Computed values

Crystal; Symmetry; Case; Theory; Remark; Result; experimental value
BiSeI (bismuth selenoiodide); P63mc, No. 186; -; r2SCAN+D3(BJ); -; "lattice constant a 4.215 Å; lattice constant c 13.58 Å; density 6.593 g/cm³; mean distance to the nearest neighbour 2.985 Å; mean distance from I to its 3 nearest neighbours 3.243 Å"; BiSeI (Pnma): density 7.16 g/cm³ (298 K, X-ray)
GaInCr8; P4/m, No. 83; 1/1 SL; r2SCAN-L; "not the ground state; doubtful"; energy of formation 0.19 eV per atom; -
HfZrSn2S8; P21/m; 2 + 2 superlattice; r2SCAN+D3(BJ); -; "hole mass (harmonic mean over directions) 0.712 m_e; median energy of the optical transitions 5.298 eV"; -
TaNbS4; P3m1; 2 + 2 superlattice; rVV10; -; energy of formation -1.16 eV per atom; -
InAl2GaP2Sb2; P1; -; EV93; doubtful; mean electron mass 0.21 electron masses; -
AgInTe2 (silver indium telluride); Pmn21, No. 31; -; SOGGA; doubtful: it includes the strain energy of another functional's geometry; energy of formation -0.12 eV per atom; AgInTe2 (I-42d): formation enthalpy -115.1 kJ/mol (powder, 298 K, solid-state EMF at 420-489 K)
V4TaZr; Pmma, No. 51; 2/2 SL; r²SCAN; -; volume 15.7 Å³ per atom; -
GaHg3Sr2Ba2; Pm, No. 6; 2/2 SL; r²SCAN; -; energy of formation -0.51 eV per atom; -
Al2CuTi2; I4mm, No. 107; -; r²SCAN; -; "density 4.728 g/cm³; mean distance to the nearest neighbour 2.673 Å; lattice constant a 2.848 Å; lattice constant c 18.47 Å; mean distance from Cu to its 12 nearest neighbours 2.694 Å"; -
Hg3Cd3S4Se2; P1, No. 1; 1/1 SL; PET-MAD-S 1.6 (machine-learned potential); -; energy of formation -0.52 eV per atom; -
In2SeS; -; ultrathin sheet, two monolayers stacked with a 180° twist, sulfur above selenium; HSE06@PBE; -; calculated smallest direct gap 2.077 eV; -
Ni3Ti2; Cmcm, No. 63; -; MACE-MPA-0 (machine-learned potential); -; "shear modulus (Hill average) 45.68 GPa; Young's modulus (Hill average) 122.5 GPa; highest zone-centre vibration of the computed cell 233.9 cm⁻¹; Poisson's ratio (Hill average) 0.340; longitudinal speed of sound in a polycrystal 5.192 km/s; transverse speed of sound in a polycrystal 2.555 km/s"; -
Sb2S2Te; -; sheet; rev-vdW-DF2; -; electron affinity 5.03 eV; -
AlGa2BP3Sb; P3m1, No. 156; 2/2 SL; r²SCAN; -; density of states within about 0.4 eV of the Fermi level 0.145 states/eV per atom; -
AgCuY2Sr2SeSTe4; Cm, No. 8; 2/2 SL; GGA-PBEsol; -; energy of formation -1.35 eV per atom; -
Ag2AlGaS4; I-4; 1 + 1 superlattice; WC; doubtful: it includes the strain energy of another functional's geometry; energy of formation -0.64 eV per atom; -
Cr6CoRh; Pm-3; 1 + 1 superlattice; GGA-PBEsol; -; "density of states within about 0.4 eV of the Fermi level 1.369 states/eV per atom; spin polarisation near the Fermi level 0.39 %; largest spin moment on one atom 0.672 μB"; -
AuPd2Ni2; Pmmm, No. 47; 1/1 SL; MACE-MPA-0 (machine-learned potential); -; energy of formation 0.05 eV per atom; -
Ir6MoMn; P-3m1, No. 164; 2/2 SL; GGA-PBEsol; -; volume 13.9 Å³ per atom; -
Mg2SiGeO6; C2/m, No. 12; 1/1 SL; RPA@r2SCAN; -; energy of formation -2.58 eV per atom; -
Ti2CrCo; P4/mmm; -; GGA-PBEsol; -; energy of formation -0.24 eV per atom; -
RhAlK2SeS3; Cm, No. 8; 1/1 SL; r²SCAN; -; volume 21.1 Å³ per atom; -
Al4N2PAs; Amm2, No. 38; -; r²SCAN; -; "reflectance at 589 nm 20.69 %; refractive index at 589 nm 2.648; extinction coefficient at 589 nm 0.218; refractive index at 193 nm 2.719; extinction coefficient at 193 nm 2.225"; -
Cu2Ti; P6/mmm, No. 191; -; r²SCAN; -; density of states within about 0.4 eV of the Fermi level 0.678 states/eV per atom; -
CrCuTe2; R-3m, No. 166; -; SCAN; -; net moment 0.75 μB per atom; -
RuHfSi; P-6m2, No. 187; -; HSE06; -; calculated band gap 0.00 eV; -
Zr3ScP2; I4mm, No. 107; -; OFR2; -; density of states within about 0.4 eV of the Fermi level 0.607 states/eV per atom; -
Zn2Cd2SSeTe2; P-4; 2 + 2 superlattice; Stillinger-Weber (force field); -; volume 27.2 Å³ per atom; -
Cu2NaKSe2; P-3m1, No. 164; -; optB88-vdW; -; "shear modulus (Hill average) 23.38 GPa; Young's modulus (Hill average) 58.96 GPa; elastic constant C11 107.5 GPa; elastic constant C12 43.28 GPa; elastic constant C13 18.44 GPa; elastic constant C33 43.14 GPa"; -
AuCuRb2C4; P4/mmm, No. 123; 1/1 SL; AM05; -; energy of formation 0.30 eV per atom; -
Au2Ti3Hf3; Pmmm, No. 47; 1/1 SL; SCAN; -; density of states within about 0.4 eV of the Fermi level 0.895 states/eV per atom; -
Pd3S; Cmcm, No. 63; -; r²SCAN; -; density of states within about 0.4 eV of the Fermi level 0.497 states/eV per atom; -